Computed values

La2Mn2O3Se2 (space group I4/mmm)
functional: r²SCAN
largest atomic moment: 3.92 μB
magnetisation: 0.00 T
lead of parallel spins over the best other order: -172 meV per magnetic atom
expt.: ordered moment = 4.147 μB (for Mn, 6 K, neutron powder diffraction)

tetragonal AsCr₂NdO (space group #141)
functional: r²SCAN
remark: 4f moments left out
largest atomic moment: 2.85 μB
magnetisation: 0.00 T
size of the spin polarisation at Fermi level: 0.0 %
lead of parallel spins over the best other order: -418 meV per magnetic atom

tetragonal CaMn₂Si₂ (space group #139)
functional: r²SCAN
largest atomic moment: 3.47 μB
magnetisation: 0.00 T
size of the spin polarisation at Fermi level: 0.0 %
lead of parallel spins over the best other order: -191 meV per magnetic atom

tetragonal GeMn₂SiY₂ (space group #99)
functional: r²SCAN
largest atomic moment: 3.68 μB
magnetisation: 0.00 T
size of the spin polarisation at Fermi level: 0.0 %
lead of parallel spins over the best other order: -139 meV per magnetic atom

cubic AlO₄V₂
functional: r²SCAN
largest atomic moment: 1.77 μB
magnetisation: 0.00 T
size of the spin polarisation at Fermi level: 0.0 %

trigonal Co₅Si₂ (space group #164)
functional: r²SCAN
largest atomic moment: 1.88 μB
magnetisation: 0.96 T
size of the spin polarisation at Fermi level: 55 %
lead of parallel spins over the best other order: 5 meV per magnetic atom

KCoO2 (space group I-42d)
functional: r2SCAN+U
largest atomic moment: 2.74 μB
magnetisation: 0.00 T
lead of parallel spins over the best other order: -305 meV per magnetic atom

lithiated spinel lithium manganese dioxide
functional: r2SCAN+U
largest atomic moment: 3.30 μB
magnetisation: 0.00 T
lead of parallel spins over the best other order: -57 meV per magnetic atom
expt.: LiMnO2 (Pmmn): ordered moment = 3.69 μB (for Mn, at 11 K, by neutron diffraction, on a powder)

Ta3Ni5Si (space group P63/mcm)
functional: r²SCAN
largest atomic moment: 0.44 μB
magnetisation: 0.34 T
size of the spin polarisation at Fermi level: 30 %
lead of parallel spins over the best other order: 9 meV per magnetic atom

trigonal Br₂Co₁₅Th₂ (space group #147)
functional: r²SCAN
remark: the magnetic order is undecided
largest atomic moment: 2.00 μB
magnetisation: 0.98 T
size of the spin polarisation at Fermi level: 49 %
lead of parallel spins over the best other order: 0.0 meV per magnetic atom

tetragonal C₂FeMn₅Zn₂ (space group #123)
functional: r²SCAN
largest atomic moment: 3.12 μB
magnetisation: 1.42 T
size of the spin polarisation at Fermi level: 12 %
lead of parallel spins over the best other order: -13.1 meV per magnetic atom

monoclinic Cl₅Mn₄N (space group #15)
functional: r2SCAN+U
largest atomic moment: 4.01 μB
magnetisation: 0.00 T
lead of parallel spins over the best other order: -98 meV per magnetic atom

brownmillerite Co₂O₅Sr₂ (space group #46)
functional: r²SCAN
remark: the magnetic order is undecided
largest atomic moment: 2.67 μB
magnetisation: 0.09 T
size of the spin polarisation at Fermi level: 58 %
lead of parallel spins over the best other order: -71 meV per magnetic atom
expt.: ordered moment = 3.12 μB (for Co, give or take 0.13, the larger of two, on the octahedral site, at 10 K, by neutron diffraction, on a powder)

FeF3 (space group P6322)
functional: r2SCAN+U
largest atomic moment: 4.09 μB
magnetisation: 0.00 T
lead of parallel spins over the best other order: -119 meV per magnetic atom
expt.: FeF3 (R-3c): saturation magnetisation = 0.00402 T (300 K, weak ferromagnetic moment); FeF3 (pyrochlore, Fd-3m): ordered moment = 3.32 μB (for Fe, neutron diffraction)

trigonal As₄Ca₂FeMg₃ (space group #156)
functional: r²SCAN
largest atomic moment: 3.26 μB
magnetisation: 0.00 T
lead of parallel spins over the best other order: -111.8 meV per magnetic atom

orthorhombic AsMn₂P (space group #59)
functional: r²SCAN
largest atomic moment: 3.42 μB
magnetisation: 0.00 T
size of the spin polarisation at Fermi level: 0.0 %
lead of parallel spins over the best other order: -11 meV per magnetic atom